Calculated properties

Within r2SCAN+U+rVV10, Co2MoO4(TeO3) (R3) is found to have a rigidity modulus of 15 GPa and a Young's modulus (Y) of 40 GPa.

Within revTPSS, Cu2VI5 (Cm) (remark: the magnetic order is undecided) is found to have a largest atomic magnetic moment of 2.20 μ_B, a volume magnetization μ_0M of 0.10 T, a magnitude of the spin polarization at the Fermi level of 63 % and a ferromagnetic stabilization energy relative to the lowest competing magnetic order of 4 meV per magnetic atom.

Within r2SCAN, Li2ZrO3 (Cmmm) (remark: no self-trapped carrier was found) is found to have an electron self-trapping energy of 0.00 eV.

CdAu2O4 (I41/a) was studied in r2SCAN, where its bulk modulus K equals 123 GPa.

PdBi2 (Fm-3m) was studied in r2SCAN, where its mean atomic volume equals 26.3 A^3/atom. As measured, PdBi2 (I4/mmm) has a volume of 24.46 Å³/atom (diffraction).

Within r2SCAN+rVV10, MnAt2 (P-3m1) is found to have a mean atomic volume of 36.3 A^3/atom.

Within r2SCAN+rVV10, Cs2LiY3Se6 (P321) is found to have a mean atomic volume of 31.3 A^3/atom.

Within HSE06+D3, NaSnP (R3m) is found to have a calculated band gap of 1.17 eV. When NaSnP (P63mc) is measured, the band gap is 0.95 eV (powder, diffuse reflectance).